Calculated properties

A freestanding sheet of ZrPtS₄ was studied in hybrid DFT (HSE06), where its CBM depth below vacuum equals 5.0 eV.

Li2TiGeO5 (P4/nmm) (at 5 GPa) was studied in DFT (PBEsol) (remark: doubtful), where its electron band mass equals 2.57 m₀.

NaCuO (I4/mmm) was studied in SevenNet-0+D3(BJ) (machine-learned potential), where its average volume per atom equals 15 Å3/atom. In experiments on NaCuO (I4/mmm), the volume is 15.27 Å³/atom (diffraction).

Ga₂CO (R3m) was studied in DFT (PBE), where its ΔH_f equals -0.5 eV per atom.

NbTaC (P3m1) was studied in DFT (PBE), where its calculated density equals 11.25 g/cm^3, its mean nearest-neighbor separation equals 2.196 Å, its a equals 3.129 Å, its c-axis lattice parameter equals 4.975 Å and its mean Nb-site bond distance (CN = 3) equals 2.202 Å.

Within SevenNet-l3i5 (machine-learned potential), CuIn₄ (I4/mmm) is found to have an average volume per atom of 24 Å3/atom.

Within DFT (PBE), a sheet of ZnPd5Br2 is found to have a DOS within ~0.2 eV of E_F of 0.823 states/eV per atom.

TaNbVN₃ (P3m1) (+3.6% (0001) biaxial strain) was studied in SevenNet-0 (machine-learned potential), where its strain-induced change in total energy equals 53.02 meV per atom and its mean in-plane stress (negative in compression) equals 20.53 GPa.

RuIr (P-6m2) (-3% (0001) biaxial strain) was studied in DFT (PBEsol), where its calculated bandgap equals 0.0 eV.

Within MACE-MPA-0 (machine-learned potential), spinel ZnGa2O4 (Fd-3m) is found to have a ΔH_f of -1.9 eV per atom.

Within SCAN, CsFe₂SiAs (I4mm) (ferromagnetic (100) sheets with alternating magnetization) is found to have a DOS within ~0.4 eV of E_F of 0.446 states/eV per atom and a maximum local spin moment of 2.298 Bohr magnetons.

Within DFT (PBE), indium(III) oxide (R-3c) (15 GPa) is found to have a calculated min. direct gap of 1.666 eV. Measurements on In2O3 (cubic, Ia-3) at ambient pressure find a band gap of 2.8 eV (direct).

Within DFT (PBEsol), BaZr₃O₆ (P4/mmm) (lattice fixed to that of BaTi₃O₆) is found to have a calculated bandgap of 0.0 eV.

RuCu₃ (Fm-3m) was studied in hybrid DFT (HSE06), where its maximum local spin moment equals 1.785 Bohr magnetons.

Cr₆GaBi (P-6m2) was studied in DFT-LDA (remark: doubtful), where its average volume per atom equals 13 Å3/atom.

Within BLYP, ordered Sn₀.₅Si₀.₅O₂ (P2) is found to have an electron band mass of 0.49 m₀.

Within DFT (PBE), YFe₃Sn₂ (P-62m) is found to have an average volume per atom of 18 Å3/atom.

β-Li3PO4 (Pmn21) (+1.6% uniaxial strain along [001]) was studied in DFT (PBE), where its calculated bandgap equals 5.9 eV. In experiments on unstrained Li3PO4 (Pnma), the optical gap is 8.37 eV (single crystal, 78 K, optical absorption edge at K = 100 cm-1).

Within DFT (PBE), ZrTi3O8 (Cm) (+0.8% biaxial strain in the (100) plane) is found to have a strain-induced change in total energy of 1.210 meV per atom and a mean in-plane stress (negative in compression) of 1.849 GPa.

Within DFT (r2SCAN), Lu₂AgTl (Fm-3m) (1.5 GPa) is found to have an average volume per atom of 23 Å3/atom.

Hf2Se3Te (P-3m1) was studied in DFT (PBE), where its DOS within ~0.4 eV of E_F equals 0.157 states/eV per atom.

K₂TeOF₄ (Cmcm) (10 GPa) was studied in DFT (r2SCAN), where its average volume per atom equals 14 Å3/atom. Experimentally, K2TeOF4 (Cmcm) at ambient pressure has a volume of 17.95 Å³/atom (diffraction).

Within DFT (r2SCAN), CdSnO3 (Pnma) is found to have an electron band mass of 0.19 m₀.

Within SevenNet-l3i5+D3(BJ) (machine-learned potential), CuNbO₃ (R-3c) (+2% (0001) biaxial strain) is found to have a strain-induced change in total energy of 7.413 meV per atom and a mean in-plane stress (negative in compression) of 5.188 GPa.